First-principles data

Formula; Symmetry; Case; Functional; Result; lab value
intermetallic NbWAl; #74; -; LDA; density of states N(E) averaged over approximately EF ± 0.2 eV 0.658 states/eV per atom; -
Mg2CoSn; P63/mmc; +1% uniaxial strain along [11-20]; v2-sregTM; density of states N(E) averaged over approximately EF ± 0.2 eV 0.582 states/eV per atom; -
Pd6GeSi2; #189; -; rVV10; density of states N(E) averaged over approximately EF ± 0.2 eV 0.213 states/eV per atom; -
intermetallic TaNbMo2; #6; -; revTPSS; "density of states N(E) averaged over approximately EF ± 0.2 eV 0.661 states/eV per atom; average band velocity magnitude at EF 6.036 10⁵ m/s"; -
antiperovskite tetracobalt nitride; -; -; r2SCAN+rVV10; "density of states N(E) averaged over approximately EF ± 0.2 eV 0.970 states/eV per atom; degree of spin polarisation around EF -79.57 %; maximum local spin moment 2.098 μ_B"; Co4N (Pm-3m): ordered moment = 1.75 μB (film, for Co, 17 K, polarised neutron reflectivity at 0.5 T)
VTa2N3 (vanadium tantalum nitride); #155; lattice parameters set to VW2N3 values; LDA; density of states N(E) averaged over approximately EF ± 0.2 eV 0.068 states/eV per atom; -
intermetallic Mg5PdAl; #123; lattice parameters set to Mg5PdIn values; PBEsol+SOC; density of states N(E) averaged over approximately EF ± 0.2 eV 0.345 states/eV per atom; -
IrAgTe4 (iridium silver telluride); #10; 1 GPa; TM; density of states N(E) averaged over approximately EF ± 0.2 eV 0.346 states/eV per atom; -